crystal  symmetry  system  functional  remark  result  experiment
stannic oxide (SnO₂)  P4₂/nmc, no. 137  at the lattice parameters of ZrO₂  PET-OMAD-S (machine-learned potential)  -  lowest optical phonon at the zone centre (negative if imaginary) -78.92 cm⁻¹  -
Co₅Pt₃Pd₂  P2/m, no. 10  ferromagnetic  LDA (VWN)  -  density of states within about 0.4 eV of the Fermi level 1.257 states/eV per atom; spin polarisation near the Fermi level -57.54 %; largest spin moment on one atom 1.821 μB  -
Pb₂AlNbO₆  Amm2, no. 38  -  MACE-MPA-0 (machine-learned potential)  -  volume 13 Å³ per atom  -
Ga₃AlP₃Sb  P3m1, no. 156  -  MACE-MPA-0 (machine-learned potential)  -  shear modulus (Hill average) 34.33 GPa; Young's modulus (Hill average) 88.25 GPa; elastic constant C11 106.5 GPa; elastic constant C12 45.35 GPa; elastic constant C13 41.27 GPa; elastic constant C33 153.4 GPa  -
LiSbSe₂  -  freestanding sheet, in-plane ε_xx = ε_yy = +2%  revTPSS  -  electron affinity 4.7 eV  -
RuFeSi₄  R-3m, no. 166  -  PBEsol  -  formation energy -0.4 eV per atom  -
GeSnO2  P4mm  -  rev-vdW-DF2  -  shear modulus (Hill average) 23.48 GPa; Young's modulus (Hill average) 59.72 GPa; elastic constant C11 101.3 GPa; elastic constant C12 96.96 GPa; elastic constant C13 12.00 GPa  -
CrRe13B6  P3m1  -  PBE  -  largest spin moment on one atom 0.020 μB  -
SnSi₂Ge₃  C222₁, no. 20  -  PET-MAD-S 1.6 (machine-learned potential)  -  bulk modulus 67 GPa  -
LiAuS  Fddd, no. 70  -  PBE+D3(BJ)  -  calculated smallest direct gap 1.205 eV  -
NaAuTe  P6₃/mmc, no. 194  uniaxially strained by +0.5% along [0001]  PBE  -  volume 28 Å³ per atom  unstrained NaAuTe (P63/mmc): volume 25.54 Å³/atom (diffraction)
ordered Ge₀.₅Si₀.₅O₂  Cc, no. 9  -  r²SCAN  doubtful  hole mass (harmonic mean over directions) 7.268 m_e  -